Calculated properties

| formula | space group | case | functional | result | experiment |
|---|---|---|---|---|---|
| hexagonal Cr5BSi3 | P6_3/mcm | - | DFT (PBEsol) | unit-cell edge length a 6.943 Å; cell parameter along the c axis 4.634 Å | a = 7.06, c = 4.73 Å (D8_8, approximate composition) |
| monoclinic NbSn2S6 | C2/m | - | r2SCAN+D3(BJ) | unit-cell edge length a 13.28 Å; length of lattice vector b 3.554 Å; cell parameter along the c axis 8.713 Å | - |
| tetragonal EuBi2O4Cl | P4/mmm | point defect Br_Cl, 1 in every 4 substituted | DFT (PBEsol) | unit-cell edge length a 3.877 Å; cell parameter along the c axis 8.967 Å; ⟨d⟩ from the doped site to its 20 NNs 3.575 Å; change in cell volume per atom 1.013 % | - |
| orthorhombic In2Ga2As3Sb | Fmm2 | point defect Sn_Sb, 1 in every 4 substituted | DFT (r2SCAN) | unit-cell edge length a 8.389 Å; length of lattice vector b 8.500 Å; cell parameter along the c axis 12.14 Å; ⟨d⟩ from the doped site to its 4 NNs 2.682 Å; change in cell volume per atom 0.053 % | - |
| tetragonal Mg2ZnGa9 | P4/mmm | - | DFT (r2SCAN) | unit-cell edge length a 4.117 Å; cell parameter along the c axis 12.36 Å | - |
| TaW4Mo4 | - | film, in (100) orientation,, around 10 Å in thickness, indices relative to the ordered structure's axes | DFT (PBEsol) | unit-cell edge length a 3.153 Å; length of lattice vector b 9.467 Å; mean nearest-neighbour (NN) spacing 2.634 Å; height difference Δz between the highest and lowest atoms 7.696 Å | - |
| orthorhombic CoNiSi4 | Pmmn | point defect Ru_Co, 1 in every 4 substituted | DFT (r2SCAN) | unit-cell edge length a 3.790 Å; length of lattice vector b 5.402 Å; cell parameter along the c axis 7.597 Å; ⟨d⟩ from the doped site to its 8 NNs 2.400 Å; change in cell volume per atom 2.598 % | - |
| johachidolite (CaAlB3O7) | - | - | hybrid DFT (HSE06) | unit-cell edge length a 7.949 Å; length of lattice vector b 11.70 Å; cell parameter along the c axis 4.368 Å | a = 7.967, b = 11.723, c = 4.372 Å (diffraction, on the paper's own axes) |